{"compound": "wurtzite magnesium telluride", "system": "neutral vacant Mg site", "method": "r2SCAN+rVV10", "change of the net moment by a vacancy [μB]": 0.00}
{"compound": "tantalum monoboride(010) slab", "space_group": "Cmcm", "expt.": "TaB (Cmcm): work function = 2.89 eV", "method": "r2SCAN", "work function [eV]": 4.82}
{"compound": "CoV3O8", "space_group": "Iba2", "expt.": "CoV3O8 (alpha, orthorhombic Ibam): ordered moment = 3.53 μB (for Co, 5 K, single crystal neutron diffraction)", "method": "r2SCAN+U", "remark": "the magnetic order is undecided", "largest atomic moment [μB]": 2.56, "magnetisation [T]": 0.00, "lead of parallel spins over the best other order [meV per magnetic atom]": 0.0}
{"compound": "AgCo7Ge8Te8", "space_group": "P1", "method": "r2SCAN", "density [g/cm³]": 7.93, "energy above competing phases [meV/atom]": 76, "cohesive energy [eV/atom]": 3.61, "states at Fermi level [per eV per atom]": 0.26}
{"compound": "Ti3Nb2MoB4", "space_group": "P2/m", "method": "r2SCAN", "shear modulus [GPa]": 164, "Young's modulus [GPa]": 397}
{"compound": "InSb3Te6", "space_group": "R-3m", "system": "temperature: 300, doping: 20", "method": "scattering in proportion to the density of states in r2SCAN with spin-orbit coupling", "Seebeck coefficient with 10²⁰ electrons per cm³ at 300 K, with scattering in proportion to the density of states [μV/K]": 2, "Seebeck coefficient with 10²⁰ holes per cm³ at 300 K, with scattering in proportion to the density of states [μV/K]": 16}
{"compound": "corundum-type Mg4Ta2O9", "method": "r2SCAN+rVV10", "density [g/cm³]": 6.25, "energy above competing phases [meV/atom]": -22, "cohesive energy [eV/atom]": 6.45}
{"compound": "TiO2-II", "space_group": "Pbcn", "expt.": "TiO2 (P42/mnm): volume = 10.39 Å³/atom (300 K, diffraction)", "method": "r2SCAN", "volume [Å³/atom]": 10.2}
{"compound": "NbIr(100) slab", "space_group": "Pmma", "method": "r2SCAN", "surface energy [J/m2]": 2.26}
{"compound": "ZrTiTe3(11-20) slab", "space_group": "P-31c", "method": "r2SCAN+rVV10", "surface energy [J/m2]": 0.77}
{"compound": "Zr3Te4S2", "space_group": "P3m1", "method": "HSE06+D3", "density [g/cm³]": 6.05, "energy above competing phases [meV/atom]": 45}
{"compound": "Sc2HfO5", "space_group": "Cmcm", "method": "r2SCAN", "density [g/cm³]": 5.40, "energy above competing phases [meV/atom]": 15, "cohesive energy [eV/atom]": 7.40}
{"compound": "clinopyroxene CaMnSi2O6", "expt.": "formation enthalpy = -2947.2 kJ/mol (clinopyroxene, 298 K)", "method": "HSE06", "formation energy [eV/atom]": -2.84}
{"compound": "In7AlAs8", "space_group": "F-43m", "system": "Ca dopant on an In site", "method": "a hydrogen-like model (on r2SCAN+rVV10's band mass)", "remark": "a hydrogen-like estimate", "defect's acceptor level, above the valence-band top [eV]": 0.04, "defect's deepest level, from the nearer band edge [eV]": 0.04}
{"compound": "lithium metaaluminate", "space_group": "I-42d", "expt.": "LiAlO2 (γ, P41212): density = 2.55 g/cm³", "method": "HSE06", "calculated least direct gap [eV]": 7.16, "density [g/cm³]": 2.72, "energy above competing phases [meV/atom]": 24}
{"compound": "Na3InO3", "space_group": "P-1", "system": "O vacancy", "method": "the study of a defect (r2SCAN, against HSE06's band edges)", "mid-gap formation energy of an O vacancy at the oxygen-poor limit [eV]": -0.42}
{"compound": "HgCdTe2", "space_group": "R3m", "system": "interstitial Ar", "method": "r2SCAN+rVV10", "binding energy of one added Ar atom [eV]": -1.61, "volume that one added Ar atom takes up [Å³]": 25.6, "change of the cell's net moment with one Ar atom added [μB]": 0.00}
{"compound": "TaGa", "space_group": "P4/mmm", "system": "(110) surface", "method": "r2SCAN", "surface energy [J/m2]": 1.79}
{"compound": "Zr3SnO8(1-10) slab", "space_group": "P1", "system": "on: cation", "method": "r2SCAN", "remark": "with the NH3 split", "adsorption energy of NH3 on a metal or metalloid ion [eV]": -1.73}
{"compound": "Sc6Te2Se", "space_group": "Pnma", "system": "(101) surface", "method": "r2SCAN+rVV10", "surface energy [J/m2]": 1.19}
{"compound": "strontium tellurate", "space_group": "Pbcn", "method": "r2SCAN", "electronic permittivity by r2SCAN": 3.14}
{"compound": "TiGeSb(112) slab", "space_group": "P4/nmm", "method": "r2SCAN", "work function [eV]": 4.53}
{"compound": "CuAu-ordered InAlAs2", "method": "HSE06", "volume [Å³/atom]": 25.5}
{"compound": "Ti5Al2CN2", "space_group": "R3m", "method": "r2SCAN", "density [g/cm³]": 4.40, "energy above competing phases [meV/atom]": 3, "cohesive energy [eV/atom]": 6.01, "states at Fermi level [per eV per atom]": 0.46}